Computed values

CaAu2Cd(110) surface (Fm-3m, cubic), 9.7 Å thin film / DFT-r2SCAN / surface energy σ 0.69 J/m2
rhombohedral C3S, arsenic at the oxygen position (site 1 of 9), substitution level 1/15 / DFT-r2SCAN / net magnetic moment of the simulation cell (spin only) 1 μB / maximum site-projected spin moment 0.363 μB
NaLaAg2Zn2 (Cm) / DFT-PBEsol / min. internuclear distance 2.564 Å
ZnCdTe2 (P-4m2) / DFT-PBEsol / crystal density 5.854 g/cc / average nearest-neighbour interatomic distance 2.678 Å / mean interatomic distance between cadmium and its 4 nearest neighbouring atoms 2.785 Å / mean interatomic distance between zinc and its 4 nearest neighbouring atoms 2.642 Å
diantimony tritelluride (Sb2Te3) (R-3m, rhombohedral), sheet, 3-layer slab / revPBE+D3(BJ) (remark: doubtful: the gap is so narrow that the bands may be inverted) / electron band mass 0.09 m_e
D019 WCo3 (P63/mmc), (0001) surface, 4.1 Å film / AM05 / net spin moment 0.48 μB/atom
Cd3ZnSeTe3 (R3m, rhombohedral), neutral antisite tellurium on the zinc sublattice, 32-atom supercell / DFT-r2SCAN / average outward displacement of the defect's nearest neighbors 0.255 Å / maximum host-atom displacement Δr_max 0.377 Å
HfWN2 (P-6m2, hexagonal) / DFT-r2SCAN / formation energy -1.01 eV atom⁻¹
Ge4S2SeTe (Pm, monoclinic), sheet, layer count 1 / HSE06@PBE / computed band gap Eg 1.54 eV
C11b Hf2Cu, neutral antisite hafnium on the copper sublattice, biaxially strained by -0.8% in the (001) plane, supercell of 27 atoms, copper-rich / DFT (LDA) (remark: doubtful: it includes the strain energy of another functional's geometry) / defect formation enthalpy ΔHf 2.24 eV
GaAlAs2(11-20) surface (P3m1, trigonal), 16.0 Å thin film / HSE06@PBE / computed band gap Eg 1.77 eV
Mn2SbBi (P-6m2), (11-20) surface, 4.2 Å film / PW91 (remark: doubtful: it includes the strain energy of another functional's geometry) / surface energy σ 0.64 J/m2
BaPd2As2 (P2/m, monoclinic) / optB88-vdW / mean density of states in a window of roughly ±0.4 eV centred on EF 0.432 states/eV per atom
Al4SbPAs2 (Pm, monoclinic), neutral lithium interstitial defect, 32-atom supercell / DFT-PBEsol / maximum host-atom displacement Δr_max 0.153 Å
PdSeS (Pca21, orthorhombic), arsenic at the sulfur position, substitution level 1/8 / DFT-PBEsol / a 6.882 Å / cell parameter along the b axis 5.782 Å / c-axis lattice parameter 5.722 Å / average distance from the dopant site to its 3 nearest neighbors 2.436 Å / change in average atomic volume -5.889 %
lead(II) titanate (PbTiO3) (P4mm, tetragonal), neutral hydrogen interstitial defect, 30-atom simulation cell, with respect to the elemental phases / DFT-r2SCAN (remark: doubtful: it includes the strain energy of another functional's geometry) / defect formation enthalpy ΔHf 1.57 eV
Li4As3PSe8 (Cm, monoclinic) / DFT-PBEsol / formation energy -0.54 eV atom⁻¹
ZrVS8 (P422, tetragonal) / DFT-PBEsol / cell volume per atom 18.1 Å³ per atom
TiPS3 (R-3, rhombohedral), sheet, 2-layer slab / DFT (LDA) (remark: doubtful: it includes the strain energy of another functional's geometry) / energy of cleavage 0.33 J/m2
SnGe2O6(001) surface (C2/c, monoclinic), 8.0 Å thin film / LAK / computed direct gap Eg,dir 1.660 eV
nickel (Ni), (001)-oriented surface, 3.5 Å thin film / DFT-PBE / net spin moment 0.72 μB/atom
CuIn2S4 (I41/amd, tetragonal), manganese at the indium position, substitution level 1/8 / SevenNet-0 (machine-learned potential) / substitutional energy -0.22 eV
MoN (P63/mmc), S substituting for N, 1 in 16 / PW91 (remark: doubtful: it includes the strain energy of another functional's geometry) / substitutional energy 1.93 eV
In2SeS (P63mc, hexagonal) / PET-OMat-S+D3(BJ) (machine-learned potential) (remark: without LO-TO splitting) / top zone-centre optical mode 269 cm⁻¹
Al3InAsSb3 (R3m, rhombohedral) / DFT-r2SCAN / electron band mass 0.16 m_e
In5AlSb6 (P1, triclinic), cadmium at the indium position (site 1 of 5), substitution level 1/10 / vdW-DF2 (remark: doubtful: it includes the strain energy of another functional's geometry) / substitutional energy 0.37 eV
zirconium(IV) oxide (ZrO2), (010) film, ≈8-Å-thick layer / HSE06@PBE / computed direct gap Eg,dir 3.566 eV
cuprite (red copper oxide), (111)-oriented surface, 9.8 Å thin film / PBE+U+D3(BJ) / ionisation energy 4.72 eV [expt.: ionisation energy = 5.54 eV (cuprite, simple cubic, (111) face, 300 K, photoemission with 6 eV laser light)]
AlSe (C2/m), sheet, 3 layers / DFT (LDA) / energy of cleavage 0.17 J/m2
H2CdGeO4 (Pm, monoclinic), neutral cadmium vacancy, 32-atom simulation cell, with respect to the elemental phases / vdW-DF-cx (remark: doubtful: it includes the strain energy of another functional's geometry) / defect formation enthalpy ΔHf 4.71 eV
In3Al3P4As2 (Cm) / DFT-PBE / cell volume per atom 24.5 Å³ per atom
AuCuIn2 (P-3m1, trigonal) / revPBE+D3(BJ) / mean density of states in a window of roughly ±0.4 eV centred on EF 0.409 states/eV per atom